Simulation summary

Ni1 Ta3 W2 (Cm), on the lattice of W2Mo3Ni / AM05 / average DOS within approximately ±0.2 eV of the Fermi level 0.852 states/eV per atom
Bi1 Hg1 Sn1 (I4mm) / mBEEF (remark: doubtful: it relaxed to a cell whose proportions differ from the given one's by over 8%) / average DOS within approximately ±0.2 eV of the Fermi level 0.488 states/eV per atom / average vF 9.979 10⁵ m/s
Ti4SnSb (P-6m2) / optB88-vdW / average DOS within approximately ±0.2 eV of the Fermi level 1.154 states/eV per atom
Ag1 Ba1 Pb6 (P4/mmm), on the lattice of BaAgIn6 / DFT-PBEsol (remark: doubtful) / average DOS within approximately ±0.2 eV of the Fermi level 0.368 states/eV per atom
NbNiSi3 (Cmmm), +1.6% uniaxial strain along [001], other dimensions held / r2SCAN+rVV10 / average DOS within approximately ±0.2 eV of the Fermi level 0.469 states/eV per atom / strain energy 2.840 meV/atom / axial stress under uniaxial loading (tensile positive) 3.960 GPa
Ca2IrNi3P4 (P-4m2) / DFT-HSE06 / average DOS within approximately ±0.2 eV of the Fermi level 0.425 states/eV per atom
C2 Ge1 Si1 Sn4 (Pm), +4.5% uniaxial strain along [100] / DFT-HSE06 / average DOS within approximately ±0.2 eV of the Fermi level 0.149 states/eV per atom
Pt3Te2 (R32), -0.75% biaxial strain in the (11-20) plane / mBEEF / average DOS within approximately ±0.2 eV of the Fermi level 0.313 states/eV per atom
Ge2 Ni2 Pd1 Rh1 (P4mm), -0.75% uniaxial strain along [100] / vdW-DF-cx / average DOS within approximately ±0.2 eV of the Fermi level 0.396 states/eV per atom
Mn1 N2 Pd1 (I4̄2d) / DFT-PBEsol / average DOS within approximately ±0.2 eV of the Fermi level 0.738 states/eV per atom
Al1 Hf1 Pt2 (Fm3̄m) / HSE12s / average DOS within approximately ±0.2 eV of the Fermi level 0.425 states/eV per atom / average vF 7.692 10⁵ m/s
Nb7 Sn1 (I4/mmm), -1.2% biaxial strain in the (110) plane / DFT-HSE06 / average DOS within approximately ±0.2 eV of the Fermi level 0.966 states/eV per atom
Mg1 N4 Zr3 (I4/mmm) / WC / average DOS within approximately ±0.2 eV of the Fermi level 0.225 states/eV per atom
Co2 Mn1 Pd1 (P3m1) / PBEsol+SOC / average DOS within approximately ±0.2 eV of the Fermi level 1.160 states/eV per atom / largest local magnetic moment (spin contribution) 3.232 μB / maximum absolute local orbital moment 0.108 μB
infinite-layer SrCuO₂ (P4/mmm), at 4 GPa / DFT-HSE06 / average DOS within approximately ±0.2 eV of the Fermi level 0.138 states/eV per atom
Nb1 P2 Ti3 (I4mm) / DFT (LDA) (remark: doubtful: the average over energy may be far from the value at the Fermi level itself, and can even change the other way) / average DOS within approximately ±0.2 eV of the Fermi level 0.662 states/eV per atom
Cr2 Ta3 (I4/mmm) / DFT-r2SCAN / average DOS within approximately ±0.2 eV of the Fermi level 1.146 states/eV per atom
SrMnP (P4/nmm), at 4.5 GPa / PBEsol+SOC / average DOS within approximately ±0.2 eV of the Fermi level 0.605 states/eV per atom / largest local magnetic moment (spin contribution) 1.553 μB / maximum absolute local orbital moment 0.021 μB
Ag3 Ba2 Ga4 Pd1 (P4̄m2) / r2SCAN+SOC / average DOS within approximately ±0.2 eV of the Fermi level 0.538 states/eV per atom
Ga2 Np1 (Fd3̄m) / DFT-HSE06 / average DOS within approximately ±0.2 eV of the Fermi level 0.382 states/eV per atom / spin polarization near EF -10.17 % / largest local magnetic moment (spin contribution) 3.839 μB; vs observed: Ga2 Np1 (P6/mmm): ordered moment 2.39 μB (for Np, Mössbauer spectroscopy and magnetization)
Ge1 Ni1 (C2/m), +1.5% biaxial strain in the (001) plane, other dimensions held / DFT-r2SCAN / average DOS within approximately ±0.2 eV of the Fermi level 0.389 states/eV per atom / strain energy 6.196 meV/atom / average of the two in-plane principal stresses (tension taken as positive) 4.779 GPa
Ca5In4Sn (P4/mmm) / DFT-PBEsol / average DOS within approximately ±0.2 eV of the Fermi level 0.479 states/eV per atom
AgTlVF6 (F-43m) / DFT-PBEsol / average DOS within approximately ±0.2 eV of the Fermi level 0.915 states/eV per atom / spin polarization near EF 100 % / largest local magnetic moment (spin contribution) 0.783 μB
Np (P4/nmm), +1.2% biaxial strain in the (001) plane / r2SCAN+SOC / average DOS within approximately ±0.2 eV of the Fermi level 2.395 states/eV per atom / average vF 1.705 10⁵ m/s / average of the two in-plane principal stresses (tension taken as positive) 5.248 GPa
Cr1 Mn1 Pt6 (P4/mmm), +2% biaxial strain in the (110) plane / DFT-PBEsol / average DOS within approximately ±0.2 eV of the Fermi level 1.166 states/eV per atom / spin polarization near EF 49.52 % / largest local magnetic moment (spin contribution) 3.756 μB / average of the two in-plane principal stresses (tension taken as positive) 8.432 GPa
Ba1 K2 O4 Pt1 (I4̄m2) / DFT-PBEsol / average DOS within approximately ±0.2 eV of the Fermi level 1.387 states/eV per atom
C1 Ge3 Si2 Sn2 (Cmm2), +4.5% shear strain between [001] and [010] / MS-PBEl / average DOS within approximately ±0.2 eV of the Fermi level 0.148 states/eV per atom
MoCoCu2 (P4/mmm) / DFT-r2SCAN (remark: doubtful: it relaxed to a cell whose proportions differ from the given one's by over 8%) / average DOS within approximately ±0.2 eV of the Fermi level 0.824 states/eV per atom / average vF 2.666 10⁵ m/s / spin polarization near EF 11.53 % / largest local magnetic moment (spin contribution) 1.981 μB
Ni1 Ta4 (I4/m) / MGGAC / average DOS within approximately ±0.2 eV of the Fermi level 1.017 states/eV per atom
Co1 Pd5 (R32) / DFT (LDA) / average DOS within approximately ±0.2 eV of the Fermi level 1.354 states/eV per atom / spin polarization near EF -58.82 % / largest local magnetic moment (spin contribution) 2.065 μB
NbCr3C4 (Pm-3m), -1% biaxial strain in the (001) plane / SCAN+rVV10 / average DOS within approximately ±0.2 eV of the Fermi level 0.527 states/eV per atom / spin polarization near EF 75.94 % / largest local magnetic moment (spin contribution) 2.364 μB
Al4NbGa3 (I4/mmm) / DFT-PBEsol / average DOS within approximately ±0.2 eV of the Fermi level 0.369 states/eV per atom